GFN1-xTB (tight binding) gives In₄PAs₂Sb (Cm) a volume of 28 Å³/atom.
PBE predicts that VTi₃Si₂Ge₂ (Pm) (+1.2% biaxial strain in the (010) plane) has a near-Fermi-level density of states (DOS, window half-width ≈ 0.2 eV) of 0.541 states/eV per atom.
PBE predicts that h-ScN (P63/mmc) (remark: doubtful) has an ε_∞ (isotropic average) of 8.173 and an orientationally averaged refractive index in the long-wavelength limit of 2.859. Experiment gives ScN (Fm-3m) an electronic permittivity of 8.3 (film, spectroscopic ellipsometry) and a refractive index of 2.46.
PW91 predicts that Cs₂NaBiI₆ (Fm3̄m) (+0.75% biaxial strain in the (111) plane) has a calculated band gap E_g of 2.1 eV.
vdW-DF gives YNbO₄ (P2₁/c) a calculated direct band gap of 2.116 eV. Experimentally, YNbO4 (C2/c) has a band gap of 4.4 eV (transmittance).
PBE gives MgZnO2 (Cm) a unit-cell edge length a of 21.66 Å, a lattice parameter b of 3.301 Å, a c of 5.694 Å, a density of 4.114 g cm⁻³, a mean nearest-neighbour distance of 1.992 Å and a cell angle beta (conventional cell) of 105.1 deg.
MACE-MPA-0 (machine-learned potential) predicts that Li2InGaO4 (P2/m) has an incompressibility of 107 GPa.
r2SCAN predicts that wurtzite GaN (P6₃mc) has a calculated direct band gap of 2.302 eV. Experimentally, GaN (P63mc) has a band gap of 3.5 eV (bulk).
LDA gives a sheet of CrCl3 (+1.5% biaxial strain in its plane) a maximum local spin moment of 2.685 Bohr magnetons.
PET-OMAD-S (machine-learned potential) gives SnSiGe₂ (P3m1) (+3% biaxial strain in the (0001) plane, other dimensions held) (remark: without LO-TO splitting) a maximum zone-center phonon frequency (no LO-TO splitting) of 321 cm^-1.
r²SCAN+D3(BJ) gives orthorhombic SiSe2 (Ibam) (-1.5% biaxial strain in the (100) plane) a lowest ω_opt(Γ) (< 0 if imaginary) of 52.05 cm^-1.
PBE gives LiPbTiH6 (F-43m) a near-Fermi-level density of states (DOS, window half-width ≈ 0.2 eV) of 0.417 states/eV per atom and a maximum local spin moment of 0.236 Bohr magnetons.
PBE predicts that ScAlO₃ (R3c) (remark: without LO-TO splitting) has a maximum zone-center phonon frequency (no LO-TO splitting) of 680 cm^-1.
LDA gives WMoS2Te2 (P3m1) (at 4 GPa) a calculated band gap E_g of 0.0 eV.
PBE gives Ru₂Rh₃CoAl₆ (Pmmm) (-3% uniaxial strain along [001]) a volume of 13 Å³/atom.
PET-OMat-S (machine-learned potential) predicts that V₃Sb₂Se₃ (P6̄2m) (+2.4% uniaxial strain along [0001]) has a strain energy per atom of 2.576 meV/atom and a uniaxial stress σ (positive in tension) of 1.717 GPa.
PBE+D3(BJ) predicts that BaS (P63/mmc) (started as NiAs type) has a calculated direct band gap of 2.273 eV. In the lab, BaS (NaCl type, Fm-3m) shows a smallest direct gap of 3.94 eV (single crystal, 2 K, direct gap at X point).
HSE06@PBE predicts that In₂Te₃ (Cc) (on the lattice of Ga2Te3) has a calculated direct band gap of 0.764 eV. Experiment gives unstrained In2Te3 (F-43m) a smallest direct gap of 1.14 eV (298 K).
SevenNet-l3i5 (machine-learned potential) gives Sn₅OSe₄ (I4/mmm) a volume of 26 Å³/atom.
PBE gives TiMo2 (Fmmm) a volume of 16 Å³/atom.
PBE+U gives Cs₃Co₂F₉ (P6₃/mmc) a ΔH_f of -2.6 eV per atom.
PBE+U gives CsMnV₂O₇ (P2/c) a ΔH_f of -2.3 eV per atom.
PBE+D3(BJ) gives La2Se3 (R-3m) a volume of 32 Å³/atom.
PBEsol gives zinc-blende FeN (F-43m) a near-Fermi-level density of states (DOS, window half-width ≈ 0.2 eV) of 0.645 states/eV per atom, a ⟨v_F⟩ of 3.713 10⁵ m/s, a modulus of rigidity (Hill average) of 77.41 GPa, a Young's modulus E in the Hill approximation of 213.9 GPa, a single-crystal elastic constant C11 of 363.6 GPa and a single-crystal elastic constant C12 of 270.9 GPa.